DFT results

Within DFT-PBEsol, orthorhombic dilead trioxide in Cmcm (uniaxially strained by +1% along [100]) is found to have a ΔE vs. the undeformed cell of 0.791 meV atom⁻¹ and a uniaxial stress (tension positive) of 1.889 GPa. tetragonal InCuH₂O₂ in P-4m2 was studied in MACE-MPA-0 (machine-learned potential) (remark: without LO-TO splitting), where its top zone-centre optical mode equals 3399 1/cm. trigonal Bi₆TeSe₅ in P3m1 ((0001) biaxial strain, ε = -1%) was studied in PBE+D3(BJ), where its lattice strain perpendicular to the (0001) planes equals 1.194 %. Within PBE0, orthorhombic gallium aluminum arsenide GaAl₅As₆ in Pmm2 is found to have a calculated direct band gap of 2.749 eV. Experimentally, unstrained NbTe2 (monoclinic distorted 1T, C2/m) has a highest zone-centre phonon of 254.1 cm⁻¹ (Raman spectroscopy). Within PBE+D3(BJ), 1T-niobium(IV) telluride in P-3m1 ([1-100]–[0001] shear strain: +3.38%) (remark: without LO-TO splitting) is found to have a top zone-centre optical mode of 259 1/cm. monoclinic intermetallic CuAl₃ in C2/m (uniaxially strained by +2.4% along [100]) was studied in RPBE, where its mean density of states in a window of roughly ±0.2 eV centred on EF equals 0.360 states/eV per atom, its ΔE vs. the undeformed cell equals 2.025 meV atom⁻¹ and its uniaxial stress (tension positive) equals 1.631 GPa. cubic intermetallic YAu₂Tl in Fm-3m was studied in DFT-r2SCAN (remark: without LO-TO splitting), where its top zone-centre optical mode equals 123 1/cm. Within DFT-r2SCAN, wurtzite Si₀.₅Ge₀.₅ is found to have a calculated direct band gap of 0.765 eV.